First-principles data

AM05 predicts that ZrMo3V2N6 (space group P3m1, #156) (remark: doubtful: it includes the strain energy of another functional's geometry) has a heat of formation of -1.06 eV atom⁻¹.
PBEsol gives Ga4C3 (space group R-3m, #166) (in the Al4C3 lattice) a bulk modulus K of 199 GPa.
rVV10 gives C10H10Br4N2Pt (space group C2/m, #12) (remark: doubtful) a directional harmonic mean hole mass ⟨1/mh*⟩⁻¹ of 2.693 m_e.
LDA predicts that Co2Pt3Ni2 (space group I4mm, #107) has a theoretical energy band gap of 0.00 eV.
GFN1-xTB (tight binding) predicts that white tin (tin) (+2.4% strain applied along the [001] axis) has a strain energy per atom of 10.81 meV per atom and a uniaxial stress (+ tensile, − compressive) of 5.910 GPa.
rev-vdW-DF2 predicts that tin diselenide (space group R-3m, #166) has a volume per atom of 27.0 Å³/atom. When SnSe2 (P-3m1) is measured, the volume is 25.74 Å³/atom (diffraction).
PET-OMat-S (machine-learned potential) gives HfPt8 (space group I4/mmm, #139) a bulk modulus K of 229 GPa.
LDA predicts that Au2AgCu2Ga2 (space group C2/m, #12) has a volume per atom of 14.4 Å³/atom.
MS0 predicts that Sc3RuCoGa4 (space group P-6, #174) (-2.4% (0001) biaxial strain) has a theoretical energy band gap of 0.00 eV.
r2SCAN+SOC gives C24H56BiI9N4 (space group P-1, #2) (+1.5% strain applied along the [010] axis) a me* of 3.13 m_e.
revPBE0 predicts that Ca6SnSiO2 (space group Fm-3m, #225) has a theoretical energy band gap of 0.94 eV.
HSE06 gives CaSbAsO6 (space group P-31m, #162) (in the SrSbAsO6 lattice) a theoretical energy band gap of 4.49 eV.